compound, space group, system, observed, functional, volume per atom [Å³ per atom]
barium lead indium nitride BaPbIn₂N₂, Imma, -, -, PBEsol, 21.5
CdZn₄Se₄Te, Imm2, at a pressure of 2 GPa, -, HSE06, 24.5
SrAg₂GeS₄, I222, -, -, HSE06, 22.9
In5NSb4, I-4, -, -, PBEsol+D3(BJ), 29.0
indium tin antimonide InSnSb, P6₃mc, -, -, LDA, 28.1
yttrium scandium indium nitride YScInN₃, Imm2, -1% isotropic strain within the (001) plane, -, PBEsol, 12.5
potassium sodium telluride KNaTe, P6̄2m, -, KNaTe (Pnma): volume = 33.78 Å³/atom (diffraction), PBEsol, 33.2
Ru₂AgCu₃ intermetallic, Amm2, at a pressure of 1.5 GPa, -, BEEF-vdW, 14.0
TaRhCoMn intermetallic, I4̄m2, -, -, MACE-MPA-0 (machine-learned potential), 14.0
MgHfPd2, Cmmm, -, -, HSE06, 17.6
ordered AlAs₀.₆Sb₀.₄, R3m, -, -, PBE0, 25.4
Rb₂SeCl₄Br₂, I4/mmm, -, -, r²SCAN, 30.2
cesium nickel cobalt sulfide Cs₂Ni₂CoS₄, Fmmm, -, -, HSE06, 25.3
SrPbSSe, P4/mmm, -, -, r²SCAN, 28.7
Ti₄InSiN₂, P6̄m2, -, -, PBEsol, 13.0
Ta₂SiP, P4mm, -, -, rVV10, 16.1